Calculated properties

Task: estimate the r²SCAN result for AsBi3In4 (space group P-43m) (remark: without LO-TO splitting).
Answer: highest zone-center phonon frequency 181 cm⁻¹

Q: What does SevenNet-l3i5 (machine-learned potential) give for Mg2PtSr (space group R3m) (remark: without LO-TO splitting)?
A: The highest zone-center phonon frequency is 274 cm⁻¹.

Task: estimate the PET-OMAD-S (machine-learned potential) result for Au2NiZn (space group P4/mmm) (remark: without LO-TO splitting).
Answer: highest zone-center phonon frequency 201 cm⁻¹

Q: What does GGA-PBEsol give for Ge2Ni2PdV (space group P4mm) (remark: without LO-TO splitting)?
A: The highest zone-center phonon frequency is 298 cm⁻¹.

Q: What does PET-OMAD-S+D3(BJ) (machine-learned potential) give for beta-O5V2 ((001) biaxial strain, ε = -2.4%) (remark: without LO-TO splitting)?
A: The highest zone-center phonon frequency is 1083 cm⁻¹.
Measurements on unstrained O5V2 (P21/m) find a highest zone-centre phonon of 1017 cm⁻¹ (powder, Raman spectroscopy).

Q: What does GGA-PBEsol give for HgTe3Zn2 (space group C222_1) (remark: without LO-TO splitting)?
A: The highest zone-center phonon frequency is 187 cm⁻¹.

Task: estimate the r²SCAN result for Mg5Te6Zn (space group P-31m) ([0001] axis strained uniaxially by -1%) (remark: without LO-TO splitting).
Answer: highest zone-center phonon frequency 296 cm⁻¹

Task: estimate the PET-OMAD-S (machine-learned potential) result for AuGeP (space group R3m) (remark: without LO-TO splitting).
Answer: highest zone-center phonon frequency 443 cm⁻¹

Q: What does GGA-PBEsol give for K2PtS2 (space group Immm) ((010) biaxial strain, ε = +2%) (remark: without LO-TO splitting)?
A: The highest zone-center phonon frequency is 347 cm⁻¹.

Task: estimate the GGA-PBEsol result for fluorite-type Al2Cu (space group Fm-3m) (remark: without LO-TO splitting).
Answer: highest zone-center phonon frequency 287 cm⁻¹

Q: What does HSE06+D3 give for PbCl4 (space group I-42m) (at 3 GPa) (remark: without LO-TO splitting)?
A: The highest zone-center phonon frequency is 355 cm⁻¹.

Q: What does GGA-PBEsol give for C3Si2Ti (space group P3m1) (under an applied pressure of 10 GPa) (remark: without LO-TO splitting)?
A: The highest zone-center phonon frequency is 916 cm⁻¹.

Task: estimate the r²SCAN result for Co4Cr3Zn (space group R-3m) (remark: without LO-TO splitting).
Answer: highest zone-center phonon frequency 283 cm⁻¹

Q: What does HSE06 give for NaCl-type GaN ((110) biaxial strain, ε_∥ = +4.5%, ε_⊥ = 0) (remark: without LO-TO splitting)?
A: The highest zone-center phonon frequency is 168 cm⁻¹.
Experiment gives unstrained GaN (F-43m) a highest zone-centre phonon of 552 cm⁻¹.

Task: estimate the WC result for Pd3Zn (space group Pm-3m) ((001) biaxial strain, ε = +0.75%) (remark: without LO-TO splitting).
Answer: highest zone-center phonon frequency 228 cm⁻¹

Q: What does PET-OMAD-S (machine-learned potential) give for ZrSi2Ge3 (space group P3m1) (remark: without LO-TO splitting)?
A: The highest zone-center phonon frequency is 384 cm⁻¹.